Task: estimate the r2SCAN meta-GGA result for calcium orthostannate (space group Pbam) ((010) plane strained biaxially by +1.5%).
Answer: CBM effective mass 0.38 m0

As measured, C12H14Cl4N4O2Pt (P-1) at ambient pressure has a volume of 11.25 Å³/atom (173 K, diffraction).
Task: estimate the r2SCAN+D3(BJ) result for C$_{12}$H$_{14}$Cl$_{4}$N$_{4}$O$_{2}$Pt (space group P-1) (at 3 gigapascals).
Answer: cell volume per atom 9.6 A^3/atom

Task: estimate the r2SCAN meta-GGA result for TiZrSr$_{2}$O$_{6}$ (space group P4/mmm) (using the Ba$_{2}$ZrTiO$_{6}$ cell parameters).
Answer: nearest-neighbor distance averaged over all atoms 2.175 Å and mean bond length between the Sr site and its 12 nearest neighbours 2.906 Å

Q: What does GFN1-xTB (tight binding) give for Si$_{3}$Ge$_{5}$ (space group R3m) ((0001) plane strained biaxially by +3%)?
A: The cell volume per atom is 24.4 A^3/atom.

Q: What does r2SCAN meta-GGA give for CoZnKH$_{6}$ (space group P312)?
A: The elastic modulus C$_{13}$ is 16.42 GPa, the elastic modulus C$_{33}$ is 54.40 GPa, the elastic modulus C$_{44}$ is 11.95 GPa, the Voigt-Reuss-Hill Poisson ratio ν$_{VRH}$ is 0.285, the longitudinal acoustic velocity (polycrystalline average) is 4.849 km/s and the polycrystalline transverse sound velocity is 2.658 km/s.

Q: What does vdW-DF2 give for BiAgBaTe$_{3}$ (space group P2$_{1}$/m) (remark: doubtful: it includes the strain energy of another functional's geometry)?
A: The formation energy is -0.69 eV per atom.

Q: What does SCAN0 give for Rb2CaMgSb2 (space group P-4m2) (+0.5% uniaxial strain along [001])?
A: The calculated smallest direct gap is 2.689 eV, the strain energy per atom is 0.043 meV per atom and the uniaxial stress (tension positive) is 0.121 GPa.

Q: What does GGA-PBEsol give for CuNi2InSb (space group P3m1)?
A: The wavenumber of the lowest-lying optical phonon at the Brillouin zone centre (negative if imaginary) is 94.23 cm^-1.

Q: What does DFT-LDA give for titanium ditelluride (space group Cmce)?
A: The average DOS within approximately ±0.2 eV of the Fermi level is 0.521 states/eV per atom.

Q: What does MACE-MPA-0 (machine-learned potential) give for Co$_{2}$Rh (space group Fd-3m)?
A: The cell volume per atom is 12.2 A^3/atom.

Task: estimate the DFT-LDA result for Bi$_{2}$CuAgBa (space group P4/nmm).
Answer: cell volume per atom 25.8 A^3/atom

Q: What does SevenNet-0 (machine-learned potential) give for Ga$_{3}$In$_{2}$As$_{2}$P$_{3}$ (space group Imm2)?
A: The wavenumber of the lowest-lying optical phonon at the Brillouin zone centre (negative if imaginary) is 48.06 cm^-1.

Q: What does HSE06 hybrid DFT give for SnIn$_{2}$GeS$_{4}$ (space group P2/m)?
A: The average DOS within approximately ±0.2 eV of the Fermi level is 0.332 states/eV per atom.

Q: What does PET-OMat-S (machine-learned potential) give for Hf2OsSi2 (space group C2/m)?
A: The G$_{H}$ is 95.51 GPa, the polycrystalline Young's modulus (Hill) is 243.5 GPa, the Voigt-Reuss-Hill Poisson ratio ν$_{VRH}$ is 0.275, the longitudinal acoustic velocity (polycrystalline average) is 5.065 km/s, the polycrystalline transverse sound velocity is 2.823 km/s and the θ$_{D}$ from elastic constants is 366.0 K.

Task: estimate the EAM (force field) result for PdFe$_{2}$Ti$_{3}$ (space group P4/mmm) (remark: without LO-TO splitting).
Answer: highest optical phonon frequency at Γ 264 cm^-1

Task: estimate the r2SCAN meta-GGA result for Li$_{7}$Au$_{3}$ (space group C2/m).
Answer: cell volume per atom 15.2 A^3/atom

Q: What does TM give for Ni$_{9}$CoMn$_{2}$ (space group P4/mmm)?
A: The calculated band gap is 0.00 eV.

Q: What does TASK give for Zn$_{2}$PbMgSe$_{2}$S$_{2}$ (space group Cm)?
A: The CBM effective mass is 0.34 m0.

Task: estimate the GGA-PBEsol result for Al$_{4}$In$_{2}$N$_{3}$P$_{3}$ (space group P3m1) (using the In$_{2}$Al$_{4}$N$_{3}$As$_{3}$ cell parameters).
Answer: average DOS within approximately ±0.4 eV of the Fermi level 0.064 states/eV per atom

Q: What does r2SCAN meta-GGA give for Ca3CrO6 (space group R3)?
A: The formation energy is -2.59 eV per atom.

Q: What does GGA-PBEsol give for CdBaPCl (space group R3m) (using the BaSrPCl cell parameters)?
A: The elastic modulus C$_{11}$ is 61.65 GPa, the elastic modulus C$_{12}$ is 12.29 GPa, the elastic modulus C$_{13}$ is 0.15 GPa, the elastic modulus C$_{33}$ is 1.17 GPa and the elastic modulus C$_{44}$ is 0.19 GPa.

Q: What does HSE06 hybrid DFT give for V$_{2}$MoBaO$_{8}$ (space group P-3m1)?
A: The maximum site-projected spin moment is 0.953 μB.

Task: estimate the GGA-PBEsol result for InCdRbI$_{4}$Br$_{2}$ (space group C2) ((001) plane strained biaxially by -0.75%).
Answer: cell volume per atom 41.0 A^3/atom

Task: estimate the CHGNet 0.3.0+D3(BJ) (machine-learned potential) result for C$_{17}$H$_{13}$F$_{3}$O$_{5}$S (space group P-1) (at 1 gigapascals) (remark: without LO-TO splitting).
Answer: highest optical phonon frequency at Γ 3178 cm^-1